DFT results

## cupric selenide [Cmcm]
r2SCAN+rVV10, for the best-conducting or the mean polarisation results
lowest plasmon resonance energy (max-conductivity or avg. polarization): 1.79 eV

## lithium boronitride [P4<sub>2</sub>/mnm]
r²SCAN results
calculated density: 1.78 g cm⁻³
decomposition energy (negative if stable): -200 meV/atom
E<sub>coh</sub>: 4.37 eV per atom
experimental value: Li3BN2 (α, tetragonal, P42212): density = 1.75 g/cm³ (experimental density)

## Pd<sub>2</sub>ZrLu [Fm-3m]
r²SCAN results
formation energy: -0.74 eV per atom

## InLiF<sub>4</sub> [Pbcn]
HSE results
computed minimum direct band gap: 6.69 eV

## CuYSrSe<sub>3</sub> [Cmcm]
r²SCAN results
effective mass of electrons: 0.63 m0

## NaCl-type lanthanum monotelluride
r²SCAN results
net magnetization: 0.00 Bohr magnetons per atom

## ZrTa2Tc3 [P-3m1]
r²SCAN results
calculated density: 12.59 g cm⁻³
E<sub>coh</sub>: 7.25 eV per atom
density of states at the Fermi energy: 0.469 per eV per atom

## NaGeClF<sub>2</sub> [P2<sub>1</sub>/m]
an optimally tuned hybrid (PBE-based, with a spin-orbit correction) results
computed optimally tuned hybrid-functional separation between the lowest direct gap and the fundamental gap: 0.06 eV

## Ta<sub>2</sub>La<sub>2</sub>SrN<sub>6</sub> [I4/mmm]
r²SCAN results
formation energy: -1.53 eV per atom

## Cu<sub>3</sub>NaO<sub>2</sub> [R-3m]
r²SCAN results
electronic part of the relative permittivity (ε<sub>el</sub>): 5.43
minimum optical vibrational frequency: 75 cm^-1
max. Gamma-point phonon frequency (incl. LO/TO splitting): 674 cm^-1
Na vibrational wavenumber (in phase with its own images): 204 cm^-1

## GaAu [P2<sub>1</sub>3]
r²SCAN results
volume per atom: 19.0 Å³ per atom
experimental value: GaAu (Pnma): volume = 17.14 Å³/atom (diffraction)

## TiWSb2O8 [P1]
r2SCAN+rVV10 results
volume per atom: 12.8 Å³ per atom

## MoPt [Pmma]
r²SCAN results
formation energy: -0.35 eV per atom

## dihydrogen monoxide [Ibam]
r2SCAN+rVV10 results
volume per atom: 7.6 Å³ per atom
experimental value: H2O (R-3): volume = 8.45 Å³/atom (diffraction)

## B20 cobalt monosilicide
GGA-PBEsol results
fully quasi-harmonic average linear thermal expansivity at 300 K using the PBEsol functional: 9.1 10⁻⁶/K
fraction of the positive contribution to thermal expansion canceled by modes with negative Grüneisen parameters at 300 K (PBEsol): 0.0 %
experimental value: linear thermal expansion coefficient = 11.1 10⁻⁶/K (293 to 1073 K)

## IrCePN [P4/nmm]
r²SCAN results
net magnetization: 0.00 Bohr magnetons per atom